DFT results

rVV10 run on AlAs, pressurized to 0.5 GPa finished: average volume per atom = 23.7 A^3/atom [expt.: AlAs (F-43m) at ambient pressure: volume 22.67 Å³/atom (diffraction)]